Computed values

According to DFT (PBEsol), LiCu2TaSe4 (space group P-42m, tetragonal) has a volume of 24.2 Å³/atom.

According to DFT (r2SCAN), sodalite-type Sr4Al6O12S has a lattice constant a of 9.273 Å. Experimentally, it has a = 9.257 Å (powder X-ray diffraction).

According to hybrid DFT (HSE06), MgZr5ScSn (space group Amm2) has a formation energy of -0.18 eV/atom.

At the DFT (r2SCAN) level, V4O9Br (space group P1, triclinic) (far configuration) (remark: doubtful: it includes the strain energy of another functional's geometry) shows an interaction energy of the pair (negative for attraction) of 0.272 eV.

At the vdW-DF-C09 level, the (10-10) surface of Ti3TaSn2 (space group P-3m1) (12.1 Å film) shows a calculated band gap of 0.00 eV.

At the OFR2 level, ordered Cr3Sn0.75Si0.25 (space group Fm-3, cubic) (remark: doubtful: it includes the strain energy of another functional's geometry) shows a formation energy of 0.15 eV/atom.

At the DFT (r2SCAN) level, the (11-20) surface of Hf6SnC (space group R-3, rhombohedral) (12.7 Å slab) shows a mean distance to the nearest neighbour of 2.316 Å, a distance between the film's outermost nuclei of 11.69 Å and a shortest distance between two atoms of 2.100 Å.

According to MS1, the (110) surface of SrSn2Se3 (space group Pmc2_1, orthorhombic) (11.3 Å slab) has an ionization energy of 4.14 eV.

According to rMS-RPBEl, BaInAs (space group Pnma, orthorhombic) has a density of states within about 0.4 eV of the Fermi level of 0.202 states/eV per atom.

At the hybrid DFT (HSE06) level, the (10-11) surface of copper (space group R-3m, rhombohedral) (10.8 Å slab) (remark: doubtful: it includes the strain energy of another functional's geometry) shows a surface energy of 1.38 J/m2. As measured, Cu (Fm-3m) has a mean surface energy of 1.67 J/m² (near melting point).

At the DFT (r2SCAN) level, a neutral Ru vacancy in Cs2RuCl5Br (space group I4mm) (36-atom cell) shows a mean outward shift of the defect site's first shell of neighbours of -0.224 Å and a largest shift of a host atom of 2.198 Å.

According to DFT (PBEsol), the point defect H_i[0] in Co2AuTe4 (space group I4_1/amd, tetragonal) (supercell of 28 atoms) has a density of states within about 0.4 eV of the Fermi level of 0.410 states/eV per atom.